Simulation summary

Crystal & Space group & System & Functional & Result & observed \\
\hline
HfW2N & P4/nmm & - & r2SCAN & a-axis length 3.185 Å; c lattice constant 10.96 Å; mass density 16.74 g/cm^3; mean nearest-neighbour (NN) spacing 2.336 Å; average distance d_avg from Hf to the 5 nearest atoms 2.267 Å & - \\
tetragonal ZrGeO4 & #141 & - & HSE06 & a-axis length 6.701 Å; c lattice constant 6.258 Å; mass density 5.386 g/cm^3; mean nearest-neighbour (NN) spacing 1.803 Å; average distance d_avg from Zr to the 8 nearest atoms 2.212 Å & a = 6.694, c = 6.265 Å (powder, X-ray diffraction) \\
inverse Heusler Fe2CoGe & - & - & r2SCAN & a-axis length 5.693 Å; mass density 8.756 g/cm^3; mean nearest-neighbour (NN) spacing 2.465 Å; average distance d_avg from Ge to the 8 nearest atoms 2.465 Å & a = 5.78 Å (polycrystal, 295 K, X-ray diffraction) \\
hexagonal close-packed Al & - & - & r2SCAN & a-axis length 2.822 Å; c lattice constant 4.642 Å; mass density 2.799 g/cm^3; mean nearest-neighbour (NN) spacing 2.822 Å; average distance d_avg from Al to the 12 nearest atoms 2.829 Å & Al (cubic, Fm-3m): density = 2.7 g/cm³ (293 K) \\
CsCu2Cl2I & P21/m & - & r2SCAN & a-axis length 7.646 Å; cell parameter along the b axis 5.539 Å; c lattice constant 8.774 Å; mass density 4.376 g/cm^3; mean nearest-neighbour (NN) spacing 2.594 Å; β angle of the conventional unit cell 110.8 degrees & - \\
Ga4N2PAs & Amm2 & - & r2SCAN & a-axis length 3.565 Å; cell parameter along the b axis 7.145 Å; c lattice constant 10.04 Å; mass density 5.360 g/cm^3; mean nearest-neighbour (NN) spacing 2.119 Å; average distance d_avg from Ga to the 2 nearest atoms 2.056 Å & - \\
LiNbO3-type ZnGeO3 & - & - & r2SCAN & a-axis length 5.026 Å; c lattice constant 13.07 Å; mass density 6.483 g/cm^3; mean nearest-neighbour (NN) spacing 1.897 Å; average distance d_avg from Ge to the 6 nearest atoms 1.914 Å & - \\
gamma′-TaCo3 & - & - & r2SCAN & a-axis length 3.602 Å; mass density 12.71 g/cm^3; mean nearest-neighbour (NN) spacing 2.547 Å; average distance d_avg from Ta to the 12 nearest atoms 2.547 Å & a = 3.647 Å (α, fcc), density = 12.25 g/cm³ (α, Cu3Au type, X-ray density, metastable phase, X-ray diffraction) \\
ZnSnO3 & - & two-dimensional crystal & r2SCAN+D3(BJ) & a-axis length 3.244 Å; mean nearest-neighbour (NN) spacing 2.014 Å; thickness t measured between outermost atomic centres 4.367 Å & - \\
layered LiNbO2 & - & - & r2SCAN & a-axis length 2.903 Å; c lattice constant 10.42 Å; mass density 5.760 g/cm^3; mean nearest-neighbour (NN) spacing 2.116 Å; average distance d_avg from Nb to the 6 nearest atoms 2.136 Å & a = 2.921, c = 10.459 Å (diffraction) \\
VPt4 & I4/m & - & r2SCAN & a-axis length 6.192 Å; c lattice constant 3.862 Å; mass density 18.65 g/cm^3; mean nearest-neighbour (NN) spacing 2.718 Å; average distance d_avg from Pt to the 12 nearest atoms 2.760 Å & - \\
orthorhombic NbVMo2B4 & #38 & - & r2SCAN & a-axis length 6.149 Å; cell parameter along the b axis 3.170 Å; c lattice constant 8.437 Å; mass density 7.653 g/cm^3; mean nearest-neighbour (NN) spacing 2.066 Å; average distance d_avg from Mo to the 7 nearest atoms 2.357 Å & - \\